First-principles data

| crystal | symmetry | case | method | remark | result | experiment |
|---|---|---|---|---|---|---|
| Rh<sub>2</sub>TiSn | I4/mmm | - | revPBE | - | enthalpy of formation -0.70 eV/atom | - |
| B2 CsI | - | - | r2SCAN+D3 | - | average volume per atom 47.5 Å³ per atom | volume 47.62 Å³/atom (diffraction) |
| Tm2S3 | Ia-3 | - | DFT-LDA | - | enthalpy of formation -2.16 eV/atom | - |
| L12 TiRh<sub>3</sub> | - | - | B3LYP | - | average volume per atom 14.3 Å³ per atom | volume 13.96 Å³/atom (diffraction) |
| orthorhombic LaGaO<sub>3</sub> | - | - | revPBE | - | high-frequency relative permittivity 5.07 | - |
| LaOBr | P4/nmm | - | DFT-LDA | - | enthalpy of formation -3.20 eV/atom | - |
| BeAlSiO4(OH) | P21/c | - | HSEsol | - | calculated smallest valence-to-conduction band separation at the same k-point 7.68 eV | - |
| defect chalcopyrite CdIn<sub>2</sub>Te<sub>4</sub> | - | - | PBE+D3 | - | calculated smallest valence-to-conduction band separation at the same k-point 0.83 eV | smallest direct gap 1.25 eV (293 K, unpolarized, optical absorption) |
| YAG (Y3Al5O12) | Ia-3d | - | SCAN | - | enthalpy of formation -3.62 eV/atom | formation enthalpy -7177 kJ/mol (298 K, calorimetry) |
| 3C-SiC | F-43m | - | SCAN | - | average volume per atom 10.3 Å³ per atom | volume 10.35 Å³/atom (diffraction) |
| Ba2CuTeO6 | C2/m | - | RPBE | it relaxed far from the starting structure | highest Γ-point phonon frequency including LO-TO splitting 633 1/cm | - |
| tetragonal TlInTe<sub>2</sub> | I4/mcm | - | HSE06+D3 | - | Debye temperature (Θ<sub>D</sub>) 167 K | Debye temperature 148 K (TlSe type) |
| zinc-blende BP | - | - | r2SCANh | - | TO(Γ) frequency 833 1/cm | zone-centre TO phonon 799 cm⁻¹ (zincblende) |
| CsInCl<sub>3</sub> | I4/m | - | PBE+D3 | - | lattice parameter a 17.044 Å; c 11.073 Å | - |
| CuFeSe<sub>2</sub> | P-42m | r2SCAN-optimized structure | LAK | - | calculated energy band gap 0.71 eV | - |
| KNb<sub>3</sub>O<sub>8</sub> | Cmcm | - | HSEsol | - | calculated energy band gap 4.20 eV | optical gap 3.06 eV (solid-state synthesis, photocatalyst powder) |
| C15 ScAl2 | Fd-3m | - | HSE | - | lattice parameter a 7.568 Å | a = 7.579 Å (MgCu2 type) |
| rhombohedral KIO3 | R3m | - | B3LYP | - | calculated smallest valence-to-conduction band separation at the same k-point 4.40 eV | KIO3 (P1): optical gap 4.02 eV (single crystal, 298 K, optical absorption edge) |
| trirutile CoSb<sub>2</sub>O<sub>6</sub> | - | - | GGA-PBE | in its own antiferromagnetic order | total magnetic moment per atom 0.00 μB per atom | - |
| cubic Zr<sub>3</sub>N<sub>4</sub> | - | r2SCAN-optimized structure | an optimally tuned hybrid with spin-orbit coupling | - | calculated smallest valence-to-conduction band separation at the same k-point 1.27 eV | band gap 1.6 eV (cubic Th3P4 type, direct; spectroscopy combined with theory, soft X-ray spectroscopy) |
| ZrSiO<sub>4</sub> | I4<sub>1</sub>/amd | - | HSE | - | static dielectric constant κ 12.1 | static permittivity 12 (zircon, 293 K) |
| C14 ScOs<sub>2</sub> | - | - | optB88-vdW | - | enthalpy of formation -0.43 eV/atom | - |
| SrIn<sub>2</sub>As<sub>2</sub> | P6<sub>3</sub>/mmc | - | AM05 | - | lattice parameter a 4.239 Å; c 18.012 Å | a = 4.215, c = 18.067 Å (hexagonal) |
| MnTiO<sub>3</sub>-I | - | - | rev-vdW-DF2 | - | spin moment of manganese 3.87 Bohr magnetons | ordered moment 4.529 μB (for Mn, 5 K, neutron powder diffraction) |
| rock-salt YbSe | Fm-3m | - | r²SCAN | - | enthalpy of formation -2.26 eV/atom | formation enthalpy -443.9 kJ/mol (298 K, mean of second and third law, EuSe thermal functions used, Knudsen weight loss) |
| BaEr<sub>2</sub>CuO<sub>5</sub> | Pnma | - | RPBE | - | high-frequency relative permittivity 6.15 | - |
| fcc PdH | - | - | HSEsol | - | average volume per atom 8.3 Å³ per atom | volume 8.52 Å³/atom (diffraction) |
| NaBa<sub>4</sub>Sb<sub>3</sub>O<sub>12</sub> | Im-3m | - | r2SCANh | - | enthalpy of formation -2.37 eV/atom | - |
| yttrium iron garnet (Y<sub>3</sub>Fe<sub>5</sub>O<sub>12</sub>) | - | - | revPBE | - | elastic modulus C<sub>33</sub> 218 GPa; elastic modulus C<sub>44</sub> 64.5 GPa; elastic modulus C<sub>66</sub> 64.5 GPa | C44 76.4 GPa (garnet, single crystal, 300 K) |
| Nd<sub>2</sub>Ti<sub>2</sub>O<sub>7</sub> | P2<sub>1</sub> | - | revPBE | - | lattice parameter a 7.713 Å; unit cell dimension b 5.571 Å; c 13.481 Å; beta 98.34 ° | a = 7.675, b = 5.466, c = 13.005 Å (monoclinic layered perovskite, ceramic, X-ray diffraction, on the paper's own axes) |
| ZnAl<sub>2</sub>O<sub>4</sub> spinel | Fd-3m | - | HSE | - | calculated smallest valence-to-conduction band separation at the same k-point 5.98 eV | - |
| LuNiC<sub>2</sub> | Amm2 | - | r2SCAN+D4 | - | enthalpy of formation -0.42 eV/atom | - |